Relaxed structures from a DFT study of interstitial Co in HfSiO4 (I41/amd)

They can include metastable forms and reference structures, such as a clean host or a free molecule. Learned potentials proposed many of the starting structures, and made any amorphous part.

A periodic cell (CoHf42O168Si42, charge +3), relaxed in r2SCAN with forces of up to 0.11 eV/Å left:
253
Lattice="-13.1625 0 5.9708 -6.5812 -13.1625 0 3.2906 3.2906 14.927" pbc="T T T"
O -4.505 -8.261 0.345
Si -3.288 -4.926 0.744
O -6.734 -10.289 1.111
O -6.769 -12.775 1.184
O -9.844 -12.735 1.826
O -3.287 -6.143 1.824
O -3.294 -3.711 1.827
Si -6.725 -11.441 2.21
Si -6.585 -4.924 2.249
Hf -3.338 -1.65 2.257
O -5.366 -8.26 2.64
O -1.193 -1.676 2.625
O -7.798 -8.23 2.662
O -5.384 -1.634 2.665
O -11.936 -11.527 3.315
O -7.8 -4.924 3.331
O -5.365 -4.934 3.326
O -7.766 -11.457 3.403
Hf -9.893 -11.506 3.737
Si -6.575 -8.242 3.734
Hf -9.874 -4.932 3.745
Hf -3.29 -4.927 3.737
Si -6.606 -1.647 3.736
O -9.878 -9.448 4.146
O -9.876 -7.008 4.148
O -3.299 -7.007 4.136
O -3.289 -2.849 4.137
O -3.267 -0.421 4.141
O -9.952 -2.824 4.202
O -13.159 -9.462 4.805
O -6.53 -9.489 4.788
O -13.165 -7.033 4.805
O -6.579 -7.03 4.817
O -6.582 -2.858 4.821
O -6.605 -0.427 4.816
O -0.016 -0.367 4.8
Hf -13.145 -11.518 5.215
Si -9.871 -8.229 5.223
Hf -13.163 -4.989 5.198
Hf -6.577 -4.943 5.224
Si -9.871 -1.577 5.231
Si -3.266 -1.639 5.223
Hf -6.656 -11.506 5.348
O -15.27 -11.46 5.55
O -11.102 -11.529 5.638
O -11.097 -4.948 5.643
O -8.658 -4.934 5.642
O -4.502 -4.934 5.636
O -2.07 -4.924 5.628
O -8.686 -11.516 5.666
O -17.792 -11.733 6.075
O -15.238 -8.235 6.293
O -11.088 -8.234 6.303
O -8.647 -8.245 6.296
O -4.517 -8.213 6.309
O -8.677 -1.677 6.332
O -4.487 -1.634 6.294
O -2.043 -1.647 6.292
O -11.141 -1.407 6.326
Hf -13.34 -1.773 6.637
Si -9.904 -11.527 6.74
Si -16.312 -11.442 6.744
Hf -13.162 -8.239 6.716
Hf -6.578 -8.206 6.73
Si -9.875 -4.965 6.713
Si -3.283 -4.933 6.716
Hf -6.533 -1.658 6.702
O -13.18 -10.319 7.127
O -6.599 -10.303 7.15
O -13.167 -6.163 7.118
O -6.583 -6.146 7.13
O -13.133 -3.73 7.138
O -6.571 -3.717 7.131
O -6.612 0.421 7.13
O -0.009 0.438 7.151
Co -11.518 0.137 7.463
O -16.302 -10.29 7.843
O -9.893 -10.308 7.804
O -9.865 -6.165 7.801
O -3.287 -6.15 7.797
O -9.9 -3.729 7.787
O -3.283 -3.715 7.793
O -9.686 0.387 7.771
O -3.3 0.417 7.805
Si -13.145 -11.528 8.213
Hf -16.445 -8.189 8.21
Hf -9.871 -8.246 8.208
Hf -3.291 -8.22 8.208
Si -13.157 -4.964 8.212
Si -6.576 -4.932 8.214
Hf -3.256 -1.652 8.218
Si -0.01 1.649 8.243
Hf -9.691 -1.772 8.291
O -14.38 -8.219 8.62
O -11.948 -8.235 8.616
O -7.795 -8.225 8.62
O -5.362 -8.219 8.63
O -7.723 -1.677 8.641
O -5.322 -1.64 8.616
O -1.194 -1.649 8.618
O -11.892 -1.407 8.6
O -18.407 -11.732 8.85
O -14.358 -11.537 9.309
O -11.938 -11.524 9.291
O -14.374 -4.932 9.283
O -11.935 -4.948 9.28
O -7.802 -4.921 9.284
O -5.362 -4.941 9.293
O -1.227 1.644 9.307
O 1.209 1.654 9.303
Si -13.162 -8.227 9.699
Si -6.582 -8.225 9.704
Hf -9.866 -4.986 9.723
Hf -3.285 -4.935 9.699
Si -13.162 -1.577 9.695
Si -6.5 -1.649 9.727
Si 0.018 -1.641 9.703
Hf -3.291 1.635 9.716
Hf -16.358 -11.481 9.758
O -9.872 -9.454 10.113
O -16.477 -9.44 10.125
O -9.872 -7.027 10.113
O -3.248 -7.009 10.131
O -9.845 -2.864 10.121
O -3.278 -2.864 10.117
O -9.815 -0.434 10.102
O -3.275 -0.435 10.124
O -13.081 -2.823 10.725
O -13.171 -9.446 10.776
O -6.584 -9.44 10.787
O -13.16 -7.005 10.773
O -6.588 -7.009 10.786
O -6.541 -2.864 10.794
O -6.552 -0.426 10.788
O 0.01 -0.429 10.784
Si -16.466 -8.212 11.2
Si -9.881 -8.244 11.192
Si -3.253 -8.226 11.205
Hf -13.156 -4.931 11.181
Hf -6.571 -4.935 11.202
Si -3.279 -1.651 11.202
Si -9.85 -1.635 11.208
Hf -6.559 1.646 11.218
Hf -0.011 1.643 11.201
O -17.691 -11.52 11.534
O -15.257 -11.501 11.612
O -11.08 -4.936 11.596
O -8.652 -4.946 11.604
O -4.499 -4.936 11.611
O -2.064 -4.925 11.601
O -4.509 1.641 11.609
O -2.081 1.645 11.617
O 2.062 1.645 11.607
O -15.245 -8.221 12.266
O -11.097 -8.231 12.265
O -8.666 -8.23 12.274
O -4.494 -8.217 12.27
O -2.066 -1.654 12.283
O -11.081 -1.625 12.26
O -8.639 -1.644 12.283
O -4.495 -1.648 12.285
Si -16.498 -11.511 12.677
Hf -13.17 -8.221 12.67
Hf -6.613 -8.225 12.667
Si -9.868 -4.934 12.686
Si -3.278 -4.923 12.681
Hf -13.14 -1.653 12.695
Hf 0 -1.653 12.687
Hf -6.567 -1.647 12.706
Si -3.298 1.645 12.693
O -13.17 -10.299 13.098
O -6.609 -10.299 13.102
O -6.575 -6.158 13.106
O -13.162 -6.144 13.084
O -13.155 -3.713 13.073
O -6.583 -3.721 13.103
O -6.59 0.434 13.1
O -0.036 0.424 13.097
O -16.502 -10.295 13.754
O -9.892 -10.301 13.768
O -3.268 -6.153 13.754
O -9.874 -6.149 13.762
O -9.868 -3.712 13.759
O -3.281 -3.72 13.777
O -9.91 0.434 13.75
O -3.301 0.431 13.774
Hf -3.39 -8.191 14.124
Hf -9.882 -8.225 14.166
Si -13.159 -4.929 14.164
Si -6.582 -4.936 14.181
Hf -9.858 -1.642 14.185
Hf -3.287 -1.635 14.184
Si -6.6 1.649 14.179
Si -0.079 1.641 14.164
O -14.381 -8.225 14.571
O -11.945 -8.221 14.572
O -7.812 -8.23 14.591
O -5.39 -8.244 14.574
O -11.935 -1.645 14.585
O -7.792 -1.633 14.606
O -5.361 -1.637 14.606
O -1.212 -1.649 14.595
O -14.372 -4.924 15.249
O -11.946 -4.924 15.248
O 1.143 1.614 15.247
O -7.795 -4.937 15.264
O -5.364 -4.925 15.261
O -7.816 1.647 15.261
O -5.391 1.644 15.268
O -1.259 1.653 15.272
Si -13.163 -8.224 15.633
Si -6.604 -8.229 15.67
Hf -9.871 -4.934 15.663
Hf -3.301 -4.896 15.671
Si -6.577 -1.637 15.687
Hf -9.887 1.648 15.669
Hf -3.326 1.646 15.671
O -16.421 -9.442 16.099
O -9.868 -9.448 16.078
O -9.855 -7.009 16.073
O -9.868 -2.862 16.083
O -3.289 -2.853 16.098
O -9.867 -0.422 16.087
O -3.292 -0.421 16.095
O -13.161 -9.435 16.727
O -13.154 -7.013 16.728
O -6.567 -7.019 16.755
O -13.152 -2.859 16.753
O -6.577 -2.853 16.767
O -6.582 -0.423 16.779
Si -9.844 -8.227 17.138
Hf -13.165 -4.915 17.144
Hf -6.584 -4.926 17.163
Si -9.87 -1.645 17.16
Hf -6.602 1.637 17.159
O -11.1 -4.961 17.579
O -8.657 -4.945 17.575
O -4.537 1.641 17.593
O -8.66 1.665 17.592
O -11.062 -8.225 18.213
O -11.084 -1.657 18.246
O -15.22 -8.235 18.317
O -8.659 -1.648 18.25
Hf -13.092 -8.215 18.53
Si -9.876 -4.957 18.648
Si -9.888 1.654 18.648
O -13.216 -6.201 19.094
O -13.163 -3.741 19.066
O -6.564 2.923 19.081
O -9.893 0.424 19.733
O -9.926 2.855 19.754
Si -13.17 -4.954 20.147
O -11.937 -1.634 20.568

A periodic cell (CoHf42O168Si42, charge +1, atomic moments summing to 2 μB), relaxed in r2SCAN:
253
Lattice="-13.1625 0 5.9708 -6.5812 -13.1625 0 3.2906 3.2906 14.927" pbc="T T T"
O -4.507 -8.223 0.337
Si -3.291 -4.926 0.743
O -6.628 -10.267 1.139
O -6.839 -12.7 1.174
O -9.868 -12.728 1.823
O -3.288 -6.14 1.825
O -3.297 -3.712 1.825
Si -6.682 -11.442 2.24
Si -6.582 -4.924 2.243
Hf -3.316 -1.642 2.241
O -5.364 -8.222 2.648
O -1.22 -1.677 2.641
O -7.798 -8.222 2.656
O -5.373 -1.636 2.656
O -11.952 -11.517 3.315
O -7.798 -4.929 3.322
O -5.365 -4.931 3.322
O -7.821 -11.438 3.37
Hf -9.893 -11.508 3.74
Si -6.577 -8.224 3.732
Hf -9.871 -4.94 3.732
Hf -3.292 -4.927 3.734
Si -6.589 -1.643 3.734
O -9.882 -9.442 4.144
O -9.874 -7.01 4.146
O -3.293 -7.003 4.145
O -9.883 -2.861 4.149
O -3.292 -2.855 4.142
O -3.281 -0.423 4.141
O -6.552 -9.452 4.801
O -13.153 -9.447 4.808
O -13.163 -7.018 4.808
O -6.581 -7.013 4.815
O -6.578 -2.859 4.814
O -6.59 -0.427 4.815
O -0.016 -0.417 4.791
Hf -13.142 -11.514 5.214
Hf -6.596 -11.516 5.246
Si -9.873 -8.227 5.225
Hf -13.165 -4.961 5.214
Hf -6.578 -4.936 5.227
Si -9.858 -1.649 5.225
Si -3.281 -1.64 5.222
O -11.084 -11.519 5.639
O -15.214 -11.44 5.585
O -11.091 -4.94 5.641
O -8.655 -4.941 5.638
O -4.505 -4.933 5.637
O -2.073 -4.931 5.636
O -8.655 -11.521 5.654
O -17.678 -11.58 5.755
O -15.237 -8.226 6.3
O -11.088 -8.231 6.306
O -8.652 -8.237 6.299
O -4.509 -8.217 6.308
O -8.65 -1.68 6.314
O -11.101 -1.639 6.299
O -4.498 -1.639 6.3
O -2.063 -1.644 6.299
Si -9.872 -11.522 6.727
Si -16.353 -11.443 6.715
Hf -13.161 -8.234 6.718
Hf -6.58 -8.222 6.719
Si -9.871 -4.958 6.715
Si -3.288 -4.934 6.718
Hf -13.261 -1.725 6.678
Hf -6.555 -1.649 6.715
O -13.162 -10.306 7.131
O -6.577 -10.304 7.126
O -13.164 -6.166 7.128
O -6.581 -6.152 7.131
O -13.169 -3.744 7.122
O -6.573 -3.72 7.13
O -6.586 0.429 7.132
O 0.007 0.431 7.125
Co -11.518 0.061 7.465
O -16.407 -10.269 7.817
O -9.874 -10.305 7.801
O -9.87 -6.168 7.797
O -3.289 -6.15 7.799
O -9.866 -3.745 7.804
O -3.285 -3.717 7.796
O -3.289 0.423 7.801
O -9.614 0.461 7.781
Si -13.148 -11.518 8.214
Hf -16.45 -8.195 8.214
Hf -9.872 -8.237 8.21
Hf -3.292 -8.221 8.212
Si -13.164 -4.956 8.212
Si -6.578 -4.937 8.211
Hf -9.772 -1.726 8.249
Hf -3.272 -1.647 8.212
Si 0.002 1.645 8.211
O -14.379 -8.224 8.625
O -11.946 -8.233 8.624
O -7.797 -8.23 8.62
O -5.364 -8.225 8.625
O -7.748 -1.667 8.63
O -11.933 -1.639 8.629
O -5.335 -1.643 8.623
O -1.203 -1.644 8.618
O -18.52 -11.58 9.171
O -14.353 -11.495 9.313
O -11.934 -11.521 9.29
O -14.379 -4.939 9.289
O -11.943 -4.94 9.285
O -7.796 -4.935 9.29
O -5.362 -4.937 9.291
O -1.215 1.644 9.287
O 1.217 1.647 9.289
Hf -16.404 -11.491 9.724
Si -13.162 -8.227 9.704
Si -6.582 -8.226 9.701
Hf -9.868 -4.961 9.711
Hf -3.289 -4.932 9.702
Si -13.175 -1.648 9.702
Si -6.537 -1.647 9.714
Si 0.011 -1.645 9.701
Hf -3.287 1.641 9.706
O -16.459 -9.435 10.125
O -9.873 -9.448 10.116
O -9.874 -7.018 10.116
O -3.278 -7.008 10.123
O -9.842 -2.867 10.122
O -3.281 -2.861 10.116
O -9.852 -0.431 10.098
O -3.277 -0.43 10.118
O -13.161 -9.44 10.787
O -6.582 -9.442 10.782
O -13.163 -7.009 10.781
O -6.583 -7.01 10.782
O -13.152 -2.861 10.778
O -6.558 -2.862 10.79
O -6.565 -0.425 10.784
O 0.009 -0.428 10.779
Hf -13.148 -11.512 11.203
Si -16.456 -8.214 11.201
Si -9.879 -8.233 11.196
Si -3.28 -8.225 11.199
Hf -13.162 -4.94 11.195
Hf -6.578 -4.935 11.197
Si -9.862 -1.638 11.196
Si -3.283 -1.646 11.197
Hf -0.005 1.646 11.191
O -17.67 -11.518 11.577
O -15.243 -11.51 11.608
O -11.085 -4.936 11.603
O -8.655 -4.942 11.607
O -4.505 -4.931 11.608
O -2.072 -4.927 11.605
O -4.506 1.646 11.608
O -2.076 1.649 11.608
O 2.069 1.654 11.607
O -15.239 -8.22 12.277
O -11.094 -8.226 12.275
O -8.663 -8.226 12.274
O -4.504 -8.222 12.276
O -11.087 -1.637 12.262
O -8.648 -1.635 12.275
O -4.5 -1.642 12.277
O -2.069 -1.646 12.277
Si -16.467 -11.513 12.684
Hf -13.165 -8.224 12.687
Hf -6.599 -8.22 12.68
Si -9.871 -4.934 12.687
Si -3.288 -4.924 12.683
Hf -13.156 -1.65 12.688
Hf -6.573 -1.644 12.693
Hf -0.001 -1.647 12.685
Si -3.292 1.649 12.688
O -13.168 -10.299 13.102
O -6.596 -10.296 13.099
O -13.162 -6.15 13.099
O -6.584 -6.147 13.097
O -13.158 -3.719 13.098
O -6.583 -3.716 13.101
O -6.586 0.432 13.102
O -0.021 0.43 13.092
O -16.469 -10.297 13.763
O -9.883 -10.297 13.765
O -9.876 -6.149 13.767
O -3.285 -6.144 13.759
O -9.871 -3.714 13.762
O -3.288 -3.713 13.768
O -9.884 0.432 13.761
O -3.296 0.433 13.768
Hf -9.88 -8.224 14.177
Hf -3.342 -8.2 14.159
Si -13.161 -4.935 14.18
Si -6.583 -4.932 14.18
Hf -9.866 -1.644 14.179
Hf -3.289 -1.635 14.18
Si -6.591 1.648 14.182
Si -0.043 1.645 14.168
O -14.383 -8.228 14.592
O -11.95 -8.226 14.595
O -7.812 -8.226 14.591
O -5.392 -8.202 14.569
O -11.938 -1.645 14.588
O -7.796 -1.641 14.595
O -5.363 -1.641 14.595
O -1.216 -1.641 14.593
O -14.377 -4.935 15.26
O -11.946 -4.936 15.261
O -7.798 -4.934 15.26
O -5.366 -4.928 15.259
O -7.807 1.647 15.262
O -5.378 1.648 15.265
O 1.168 1.626 15.253
O -1.245 1.652 15.259
Si -13.167 -8.227 15.67
Si -6.597 -8.221 15.668
Hf -9.872 -4.934 15.669
Hf -3.293 -4.902 15.668
Si -6.58 -1.642 15.675
Hf -9.877 1.648 15.673
Hf -3.308 1.65 15.672
O -16.443 -9.442 16.092
O -9.874 -9.443 16.081
O -9.87 -7.007 16.081
O -9.87 -2.859 16.083
O -3.291 -2.848 16.088
O -9.87 -0.425 16.087
O -3.293 -0.419 16.089
O -13.172 -9.441 16.757
O -13.168 -7.014 16.756
O -6.583 -7.008 16.751
O -13.157 -2.861 16.75
O -6.58 -2.858 16.756
O -6.584 -0.426 16.756
Si -9.873 -8.225 17.154
Hf -13.164 -4.932 17.162
Hf -6.583 -4.931 17.165
Si -9.871 -1.645 17.163
Hf -6.587 1.642 17.166
O -11.092 -4.945 17.581
O -8.657 -4.935 17.574
O -4.517 1.647 17.585
O -8.656 1.653 17.59
O -11.089 -8.23 18.228
O -11.087 -1.652 18.244
O -8.657 -1.645 18.248
O -15.239 -8.229 18.276
Hf -13.149 -8.226 18.636
Si -9.871 -4.942 18.654
Si -9.88 1.653 18.657
O -13.191 -6.163 19.081
O -13.162 -3.723 19.067
O -6.565 2.873 19.092
O -9.9 0.423 19.73
O -9.89 2.859 19.755
Si -13.167 -4.935 20.151
O -11.946 -1.641 20.562

A periodic cell (CoHf42O168Si42, charge -1), relaxed in r2SCAN:
253
Lattice="-13.1625 0 5.9708 -6.5812 -13.1625 0 3.2906 3.2906 14.927" pbc="T T T"
O -4.506 -8.232 0.316
Si -3.292 -4.943 0.749
O -6.768 -12.752 1.072
O -6.569 -10.304 1.151
O -9.856 -12.739 1.813
O -3.295 -6.16 1.826
O -3.292 -3.723 1.827
Si -6.581 -4.94 2.238
Hf -3.293 -1.645 2.237
Si -6.369 -11.52 2.266
O -1.223 -1.658 2.646
O -7.796 -8.214 2.653
O -5.366 -8.23 2.672
O -5.366 -1.643 2.656
O -7.706 -11.565 3.3
O -11.92 -11.523 3.319
O -7.798 -4.931 3.318
O -5.365 -4.927 3.317
O -5.376 -11.109 3.551
Hf -9.814 -11.523 3.714
Si -6.591 -8.21 3.745
Hf -9.868 -4.934 3.735
Hf -3.294 -4.943 3.727
Si -6.583 -1.641 3.735
O -9.854 -9.445 4.145
O -9.862 -2.859 4.145
O -3.291 -2.865 4.144
O -3.283 -0.433 4.136
O -9.875 -7.011 4.151
O -3.295 -7.004 4.151
O -13.181 -9.45 4.811
O -13.162 -7.018 4.81
O -6.576 -6.975 4.806
O -6.579 -2.858 4.812
O -6.588 -0.43 4.819
O 0.036 -0.422 4.804
O -6.684 -9.37 4.882
Hf -13.222 -11.524 5.242
Hf -6.581 -11.471 5.23
Si -9.877 -8.231 5.227
Hf -13.166 -4.955 5.226
Hf -6.579 -4.927 5.227
Si -9.861 -1.643 5.228
Si -3.288 -1.645 5.219
O -11.115 -11.523 5.638
O -8.674 -11.514 5.622
O -11.089 -4.937 5.645
O -8.657 -4.941 5.64
O -4.507 -4.928 5.638
O -2.073 -4.933 5.638
O -15.329 -11.564 5.655
O -15.239 -8.218 6.305
O -11.102 -8.243 6.298
O -8.677 -8.204 6.326
O -4.51 -8.234 6.302
O -11.081 -1.707 6.312
O -8.647 -1.66 6.311
O -4.504 -1.644 6.3
O -2.07 -1.642 6.298
Si -16.664 -11.524 6.692
Si -9.894 -11.52 6.703
Hf -13.174 -8.24 6.718
Hf -6.597 -8.214 6.722
Si -9.87 -4.952 6.721
Si -3.29 -4.933 6.716
Hf -13.207 -1.691 6.672
Hf -6.577 -1.64 6.721
O -13.189 -10.308 7.131
O -6.595 -10.293 7.147
O -13.159 -6.172 7.134
O -6.586 -6.144 7.133
O -13.185 -3.752 7.116
O -6.579 -3.713 7.134
O -6.597 0.423 7.146
O -0.016 0.422 7.142
Co -11.51 0.163 7.473
O -16.465 -10.305 7.805
O -9.876 -10.306 7.792
O -9.883 -6.169 7.8
O -3.294 -6.15 7.793
O -9.848 -3.751 7.816
O -3.287 -3.716 7.795
O -3.289 0.429 7.791
O -9.669 0.408 7.887
Si -13.18 -11.517 8.219
Hf -16.457 -8.261 8.212
Hf -9.878 -8.238 8.211
Hf -3.296 -8.232 8.204
Si -13.166 -4.953 8.21
Si -6.581 -4.93 8.213
Hf -3.28 -1.642 8.205
Si -0.006 1.642 8.21
Hf -9.823 -1.691 8.259
O -14.378 -8.224 8.623
O -11.949 -8.237 8.626
O -7.805 -8.221 8.631
O -5.372 -8.221 8.619
O -11.952 -1.706 8.615
O -7.765 -1.671 8.637
O -5.343 -1.644 8.629
O -1.213 -1.647 8.621
O -14.365 -11.493 9.326
O -11.944 -11.516 9.281
O -14.379 -4.944 9.291
O -11.947 -4.936 9.288
O -7.795 -4.94 9.296
O -5.363 -4.93 9.288
O -1.219 1.646 9.295
O 1.214 1.639 9.285
Hf -16.471 -11.514 9.714
Si -13.166 -8.227 9.705
Si -6.583 -8.225 9.703
Hf -9.871 -4.955 9.707
Hf -3.288 -4.938 9.699
Si -13.172 -1.641 9.7
Si -6.553 -1.65 9.714
Si 0.002 -1.641 9.701
Hf -3.295 1.643 9.699
O -16.4 -9.435 10.128
O -9.872 -9.449 10.118
O -9.875 -7.018 10.121
O -3.309 -7.013 10.1
O -9.856 -2.881 10.14
O -3.282 -2.861 10.115
O -9.891 -0.445 10.15
O -3.286 -0.429 10.115
O -13.16 -9.436 10.792
O -6.582 -9.443 10.779
O -13.163 -7.006 10.781
O -6.58 -7.009 10.783
O -13.171 -2.858 10.783
O -6.564 -2.865 10.793
O -6.569 -0.432 10.789
O -0.001 -0.425 10.779
Hf -13.168 -11.513 11.193
Si -16.449 -8.221 11.199
Si -9.872 -8.235 11.2
Si -3.308 -8.236 11.173
Hf -13.166 -4.932 11.197
Hf -6.578 -4.938 11.199
Si -9.87 -1.659 11.219
Si -3.287 -1.645 11.195
Hf -0.005 1.648 11.19
O -15.232 -11.529 11.619
O -11.089 -4.941 11.612
O -8.655 -4.947 11.613
O -4.505 -4.922 11.597
O -2.072 -4.943 11.607
O -4.51 1.643 11.606
O -2.078 1.645 11.61
O 2.068 1.637 11.6
O -17.671 -11.56 11.67
O -15.238 -8.212 12.285
O -11.089 -8.229 12.277
O -8.655 -8.23 12.279
O -4.513 -8.229 12.263
O -11.083 -1.67 12.298
O -8.648 -1.656 12.29
O -4.503 -1.646 12.275
O -2.072 -1.641 12.274
Hf -13.163 -8.225 12.691
Hf -6.578 -8.222 12.693
Si -9.872 -4.944 12.692
Si -3.294 -4.928 12.684
Hf -13.157 -1.633 12.684
Hf -6.575 -1.644 12.697
Hf -0.002 -1.64 12.686
Si -9.858 1.627 12.705
Si -3.296 1.643 12.688
O -13.162 -10.3 13.104
O -6.593 -10.3 13.098
O -13.162 -6.149 13.1
O -6.584 -6.145 13.098
O -13.162 -3.715 13.099
O -6.579 -3.718 13.107
O -6.58 0.427 13.107
O -0.016 0.431 13.093
O -16.438 -10.309 13.772
O -9.879 -10.303 13.768
O -9.873 -6.16 13.771
O -3.344 -6.141 13.755
O -9.864 -3.729 13.772
O -3.286 -3.712 13.762
O -9.844 0.416 13.792
O -3.296 0.427 13.767
Hf -9.871 -8.231 14.188
Hf -3.277 -8.218 14.164
Si -13.162 -4.931 14.178
Si -6.578 -4.935 14.185
Hf -9.866 -1.655 14.195
Hf -3.287 -1.651 14.186
Si -6.581 1.646 14.183
Si -0.026 1.644 14.173
O -14.381 -8.228 14.595
O -11.947 -8.225 14.588
O -7.8 -8.224 14.604
O -5.378 -8.203 14.561
O -11.941 -1.646 14.6
O -7.792 -1.65 14.603
O -5.361 -1.645 14.598
O -1.218 -1.635 14.597
O 1.186 1.621 15.249
O -14.379 -4.931 15.255
O -11.943 -4.929 15.254
O -7.795 -4.942 15.265
O -5.365 -4.929 15.266
O -7.795 1.647 15.263
O -5.365 1.642 15.262
O -1.236 1.646 15.257
Si -13.162 -8.229 15.672
Si -6.564 -8.224 15.668
Hf -3.287 -4.968 15.674
Hf -9.867 -4.944 15.676
Si -6.576 -1.645 15.681
Hf -9.873 1.639 15.669
Hf -3.299 1.646 15.677
O -16.485 -9.451 16.064
O -9.874 -9.443 16.092
O -9.87 -7.014 16.094
O -9.859 -2.868 16.088
O -3.285 -2.867 16.087
O -9.873 -0.438 16.095
O -3.294 -0.429 16.089
O -13.15 -9.448 16.742
O -13.153 -7.001 16.735
O -6.555 -7.013 16.755
O -13.163 -2.856 16.751
O -6.578 -2.861 16.76
O -6.58 -0.426 16.757
Si -9.852 -8.229 17.181
Hf -13.151 -4.926 17.161
Hf -6.571 -4.94 17.169
Si -9.869 -1.654 17.171
Hf -6.586 1.657 17.171
O -11.069 -4.913 17.559
O -8.644 -4.949 17.587
O -8.659 1.623 17.561
O -4.51 1.651 17.585
O -15.239 -8.258 18.181
O -11.088 -1.658 18.246
O -11.072 -8.224 18.261
O -8.653 -1.654 18.251
Si -9.872 1.633 18.64
Hf -13.165 -8.182 18.653
Si -9.869 -4.944 18.657
O -13.066 -6.083 19.004
O -13.171 -3.689 19.078
O -6.616 2.868 19.081
O -9.887 0.412 19.718
O -9.852 2.849 19.707
Si -13.153 -4.922 20.141
O -14.372 -7.833 20.335
O -11.949 -1.648 20.564
